{"formula": "Ti2AlB6", "sg": "No. 191", "xc": "r2SCAN", "mean atomic volume [Å³/atom]": 8.4}
{"formula": "Ca3Sc8Ga3S16", "sg": "R-3m", "xc": "r2SCAN+rVV10", "mean atomic volume [Å³/atom]": 21.3}
{"formula": "Cs2Li2Cu2Te3", "sg": "No. 119", "xc": "HSE06+D3", "mean atomic volume [Å³/atom]": 26.1}
{"formula": "GdAg8CuHg14B8Se32", "sg": "P-4", "xc": "r2SCAN+rVV10", "mean atomic volume [Å³/atom]": 23.5}
{"formula": "Ni5BeB2", "sg": "I4/mcm", "xc": "r2SCAN", "mean atomic volume [Å³/atom]": 8.7}
{"formula": "Cs2SiI6", "sg": "No. 225", "xc": "r2SCAN", "mean atomic volume [Å³/atom]": 43.3}
{"formula": "Y3Ir3Si", "sg": "No. 12", "xc": "r2SCAN", "mean atomic volume [Å³/atom]": 20.3}
{"formula": "CsLaNb2O7", "sg": "Pmc21", "measured": "CsLaNb2O7 (P4/mmm): volume = 15.49 Å³/atom (296 K, diffraction)", "xc": "HSE06", "mean atomic volume [Å³/atom]": 15.6}
{"formula": "NaInTe2", "sg": "R-3m", "measured": "NaInTe2 (I4/mcm): volume = 31.53 Å³/atom (diffraction)", "xc": "r2SCAN+rVV10", "mean atomic volume [Å³/atom]": 29.7}
{"formula": "Ba4CaTeO8", "sg": "No. 65", "xc": "r2SCAN+rVV10", "mean atomic volume [Å³/atom]": 16.8}
{"formula": "Zn15Co16TiS32", "sg": "No. 81", "xc": "r2SCAN", "mean atomic volume [Å³/atom]": 18.9}
{"formula": "magnesiocoulsonite (MgV2O4)", "measured": "volume = 10.66 Å³/atom (diffraction)", "xc": "r2SCAN", "mean atomic volume [Å³/atom]": 10.6}
{"formula": "Cs2HgSnSe4", "sg": "No. 2", "xc": "r2SCAN+rVV10", "mean atomic volume [Å³/atom]": 36.1}
{"formula": "TaNb2O3", "sg": "P4/mmm", "xc": "r2SCAN", "mean atomic volume [Å³/atom]": 12.5}
{"formula": "LiGaO2", "sg": "I-42d", "measured": "LiGaO2 (Pna21): volume = 10.75 Å³/atom (diffraction)", "xc": "HSE06", "mean atomic volume [Å³/atom]": 10.8}
{"formula": "AgGaTeS", "sg": "No. 9", "xc": "r2SCAN+rVV10", "mean atomic volume [Å³/atom]": 25.3}
{"formula": "KSc21Te32", "sg": "No. 10", "xc": "r2SCAN+rVV10", "mean atomic volume [Å³/atom]": 30.2}
{"formula": "HgIn14Se14", "sg": "No. 146", "xc": "r2SCAN+rVV10", "mean atomic volume [Å³/atom]": 30.4}
{"formula": "Zn3Se2S", "sg": "P3m1", "xc": "r2SCAN+rVV10", "mean atomic volume [Å³/atom]": 21.4}
{"formula": "MgZrAs2", "sg": "No. 164", "xc": "r2SCAN", "mean atomic volume [Å³/atom]": 20.9}
{"formula": "Ti9O2N8", "sg": "No. 12", "xc": "r2SCAN", "mean atomic volume [Å³/atom]": 9.8}
{"formula": "perovskite potassium zinc trifluoride", "sg": "No. 221", "measured": "volume = 13.29 Å³/atom (diffraction)", "xc": "PBEsol", "mean atomic volume [Å³/atom]": 13.3}
{"formula": "Mg2Ni2Ta2O9", "sg": "No. 165", "xc": "r2SCAN+U", "mean atomic volume [Å³/atom]": 10.7}
{"formula": "Cu3Al2", "sg": "I4/mmm", "xc": "r2SCAN", "mean atomic volume [Å³/atom]": 12.5}
{"formula": "Cu10MnPd(PO4)4", "sg": "No. 1", "xc": "r2SCAN", "mean atomic volume [Å³/atom]": 11.9}
{"formula": "Fe4B6O13", "sg": "No. 121", "xc": "r2SCAN+U+rVV10", "mean atomic volume [Å³/atom]": 9.2}
{"formula": "Ba2TaAs3", "sg": "No. 62", "xc": "r2SCAN+rVV10", "mean atomic volume [Å³/atom]": 31.1}
{"formula": "YHfNi2", "sg": "No. 38", "xc": "r2SCAN", "mean atomic volume [Å³/atom]": 17.8}
{"formula": "RaRhAl4", "sg": "No. 63", "xc": "r2SCAN", "mean atomic volume [Å³/atom]": 22.4}
{"formula": "KTaB2O6", "sg": "No. 33", "xc": "r2SCAN", "mean atomic volume [Å³/atom]": 13.2}
{"formula": "Cs3Lu2Sc7Te12", "sg": "No. 12", "xc": "r2SCAN+rVV10", "mean atomic volume [Å³/atom]": 30.9}
{"formula": "tungstic oxide (WO3)", "sg": "No. 122", "measured": "WO3 (P21/c): volume = 13.22 Å³/atom (diffraction)", "xc": "HSEsol", "mean atomic volume [Å³/atom]": 16.4}